compound & space group & case & measured & theory & remark & mean electron mass [electron masses] \\
\hline
SrCa2F6 & P-3m1 & - & - & GGA-PBE & - & 0.54 \\
Sr2HfZrO6 (strontium hafnium zirconium oxide) & Fm-3m, No. 225 & - & - & r2SCAN meta-GGA & - & 0.50 \\
Ge3TiO8 & C2/m, No. 12 & - & - & GGA-PBE & - & 1.17 \\
BaLaBiCl8 (barium lanthanum bismuth chloride) & C2, No. 5 & uniaxially strained by -1% along [010] & - & GGA-PBEsol & doubtful & 0.94 \\
HfTi2SiO8 & Pmmm, No. 47 & 5 GPa & - & GGA-PBE & - & 0.90 \\
AuBr (gold bromide) & P42/ncm, No. 138 & - & - & GGA-PBE & - & 0.73 \\
ordered Ge0.5Si0.5O2 & Cmmm, No. 65 & +1% equibiaxial strain in (001) & - & GGA-PBEsol & - & 0.34 \\
BrF3 & Cmc21 & - & - & rev-vdW-DF2 & - & 1.46 \\
hexagonal MoTe2 & - & -1.5% equibiaxial strain in (0001) & - & DFT-LDA & - & 0.44 \\
Mg2CdZnO4 & R-3m & - & - & RPBE & - & 0.23 \\
Na3OCl & Pm-3m & +2% biaxial strain in the (111) plane, other dimensions held & - & DFT-LDA & - & 0.35 \\
CdZnSeTe & P3m1, No. 156 & +0.75% equibiaxial strain in (11-20) & - & GGA-PBE & - & 0.07 \\
Mg7PbSe6Te2 & Amm2, No. 38 & - & - & r2SCAN meta-GGA & - & 0.60 \\
InGa2AlO6 (indium gallium aluminum oxide) & R3, No. 146 & uniaxially strained by -2.25% along [1-100] & - & DFT-LDA & - & 0.27 \\
Ba2OCl2 & Cmmm, No. 65 & - & - & r2SCAN meta-GGA & - & 0.61 \\
YScSi2O7 & C2, No. 5 & +0.75% equibiaxial strain in (001) & - & DFT-LDA & - & 1.95 \\
PbSrZr2O6 (lead strontium zirconium oxide) & P4/mmm, No. 123 & - & - & SCAN & - & 0.83 \\
Zn2SnGeO6 & R3 & - & - & GGA-PBE & - & 0.19 \\
α-Cs3Sb2Cl9 & P321, No. 150 & 4 GPa & - & revPBE+D3(BJ) & - & 0.40 \\
AlB2N3 & C2/m, No. 12 & - & - & rev-vdW-DF2 & - & 0.64 \\
BaSrZr2O6 & Fm-3m & - & - & r2SCAN meta-GGA & - & 0.51 \\
InGaZnO4 (indium gallium zinc oxide) & R3m, No. 160 & uniaxially strained by -1.5% along [0001] & unstrained InGaZnO4 (R-3m): electron mass 0.2 m_e (Seebeck coefficient against carrier density) & GGA-PBEsol & - & 0.19 \\
Cs4PbCl6 (cesium lead chloride) & R-3c, No. 167 & - & - & GGA-PBE & - & 1.21 \\
Pb2ZrHfO6 (lead zirconium hafnium oxide) & I4mm, No. 107 & - & - & PW91 & - & 0.33 \\